HISS predicts that a 2D slab of trigonal In3SeF7 (P3m1, No. 156) (1L) has a theoretical E_gap of 4.94 eV.

LAK gives a Ti-on-Sb substitution (Ti_Sb) in monoclinic RhSbO4 (P21/c, No. 14) (25% Ti doping) (remark: doubtful) a net spin magnetic moment per cell of 0.003 μB and a maximum spin magnetic moment on a single atom of 0.004 μB.

DFT-HSE06 gives a neutral vacant Mg site (Va_Mg) (site 1 of 4) in tetragonal Mg7CuO8 (P4/mmm, No. 123) (32-atom supercell, elemental reference states) (remark: doubtful: it includes the strain energy of another functional's geometry) a defect formation energy of 5.42 eV.

DFT-PBEsol predicts that tetragonal RhNiSi2 (P4mm, No. 99) has a formation enthalpy of -0.67 eV atom⁻¹.

DFT-HSE06 predicts that Cu4SnSiS6 (Cm) has a theoretical E_gap of 0.86 eV. When Cu2Sn0.5Si0.5S3 (alloy, Cc) is measured, the band gap is 1.4 eV.

PET-OMat-S (machine-learned potential) predicts that orthorhombic CoCuInSb (Pmn21, No. 31) has a formation enthalpy of 0.06 eV atom⁻¹.

DFT-HSE06 gives monoclinic Mg3Al2SiO8 (Cm, No. 8) an average volume per atom of 9.9 Å³ per atom.

DFT (LDA) predicts that a neutral vacant Ga site (Va_Ga) in tetragonal Zn3GaO4 (I-42m, No. 121) (cell size N_atoms = 32) has a near-Fermi-level density of states (DOS, window half-width ≈ 0.4 eV) of 0.049 states/eV per atom.